DFT results

At the GGA-PBE level, β-silicon nitride in P6₃/m (under biaxial strain of +0.75% in the (0001) plane) shows a calculated min. direct gap of 4.504 eV. In experiments on unstrained Si3N4 (Fd-3m), the band gap is 5.05 eV. According to HSE06@PBE, Ga₃AlP₄ in P3m1 has a calculated min. direct gap of 2.255 eV. According to LDA, Ca₂SnGeF₈ in P4mm has a calculated min. direct gap of 3.729 eV. According to PBEsol0, TiO2 in Pca21 (on the lattice of HfO2) has a calculated min. direct gap of 4.116 eV. Measurements on unstrained TiO2 (anatase, I41/amd) find a smallest direct gap of 3.5 eV. At the PBE0@PBE level, SnGeO₄ in Cmmm ([010], [001] shear strain component = +1.5%) shows a calculated min. direct gap of 3.071 eV. According to LDA, AlSb in F-43m (at 3 GPa) has a calculated min. direct gap of 1.672 eV. As measured, AlSb (zincblende, F-43m) at ambient pressure has a smallest direct gap of 2.3 eV (0 K, at zone centre). At the GFN1-xTB (tight binding) level, 21R-SiC in R3m (+3.6% biaxial strain in the (0001) plane) shows a calculated min. direct gap of 2.931 eV. Measurements on unstrained SiC (cubic, F-43m) find a smallest direct gap of 6.0 eV (300 K). At the r2SCAN+D4 level, orthorhombic tridymite (SiO2) in C2221 shows a calculated min. direct gap of 6.163 eV. When SiO2 (P42/mnm) is measured, the optical gap is 8.75 eV (single crystal, 290 K, optical absorption threshold). At the WC level, Sc₃InN₄ in Cmmm (under biaxial strain of +2.4% in the (001) plane) shows a calculated min. direct gap of 0.610 eV. According to PBE0, Al₄PSbAs₂ in I4̄ has a calculated min. direct gap of 2.429 eV. According to GW (G0W0@LDA), CaMg2Bi2 in P-3m1 has a calculated min. direct gap of 1.055 eV. According to GGA-PBE, Ag2S in Cmcm has a calculated min. direct gap of 1.043 eV. Experiment gives Ag2S (low-temperature monoclinic, P21/c) a band gap of 1.0 eV (298 K). According to HSE06, Zr₄S₂Se₃Te₃ in P3m1 has a calculated min. direct gap of 0.488 eV. According to HSE06@PBE, CsPbBr2I in Pmmm has a calculated min. direct gap of 3.298 eV. According to rSCAN, Al2InGaO6 in P-6m2 (on the lattice of Sc2InGaO6) has a calculated min. direct gap of 1.832 eV. According to LDA, TiSiO₄ (titanium orthosilicate) in Cmmm (ε_biax = +1% in the (001) plane, all other strains zero) has a calculated min. direct gap of 1.027 eV. At the optB88-vdW level, ZrSiC₂ in P6₃mc (-1.5% [0001] uniaxial strain) shows a calculated min. direct gap of 0.963 eV. According to HSE06@PBE, NaLiTa₂O₆ in R32 (+4.5% strain along [11̄00], no Poisson relaxation) has a calculated min. direct gap of 4.567 eV. At the PBE0@PBE level, Hf₃ZrO₈ in P1 (under biaxial strain of +1.5% in the (001) plane) shows a calculated min. direct gap of 7.011 eV. According to HSEsol, tetragonal lead titanate in P4mm has a calculated min. direct gap of 3.460 eV. At the PBE0 level, GaSb (gallium antimonide) shows a calculated min. direct gap of 0.934 eV. As measured, it has a band gap of 0.7 eV (cubic, 300 K). At the WC level, Cd₄SeTe₃ in Pmm2 shows a calculated min. direct gap of 0.410 eV. According to r²SCAN, MgZn₃O₄ in P3m1 (under biaxial strain of +3% in the (0001) plane) has a calculated min. direct gap of 1.538 eV. In experiments on MgZn3O4 (alloy, P63mc), the band gap is 3.83 eV (film, optical absorption). According to LDA, bixbyite Al2O3 in Ia-3 has a calculated min. direct gap of 5.213 eV. Experimentally, Al2O3 (α (sapphire), R-3c) has a band gap of 8.8 eV.